Simulation summary

Experiment gives unstrained Sn2Li7 (Cmmm) a volume of 17.84 Å³/atom (diffraction). According to rev-vdW-DF2, Sn2Li7 in No. 65 (+1% uniaxial deformation along [010]) has a volume of 18 Å³/atom.

According to PET-OMat-S (machine-learned potential), FeRuSc2O6 in No. 146 has a volume of 11 Å³/atom.

At the DFT-LDA level, Mg3PAs in Pmm2 (+3% biaxial strain in the (010) plane) shows a volume of 24 Å³/atom.

At the DFT (PBE) level, Ni3PtGe2Si2 in No. 6 (under 3 GPa) shows a volume of 14 Å³/atom.

At the SevenNet-l3i5 (machine-learned potential) level, YAlS3 in Pm-3m (at 2.5 GPa) shows a volume of 19 Å³/atom.

In experiments on unstrained Cu2ZnSnSe4 (I-42m), the volume is 22.93 Å³/atom (diffraction). At the PET-OMat-S+D3(BJ) (machine-learned potential) level, stannite-type CZTSe ((100) in-plane biaxial strain of +0.75%) shows a volume of 23 Å³/atom.

At the GFN1-xTB (tight binding) level, HfGeSi4N8 in No. 160 shows a volume of 10 Å³/atom.

As measured, SnSe2 (P-3m1) has a volume of 25.64 Å³/atom (diffraction). At the SevenNet-0+D3(BJ) (machine-learned potential) level, 1T-tin diselenide shows a volume of 25 Å³/atom.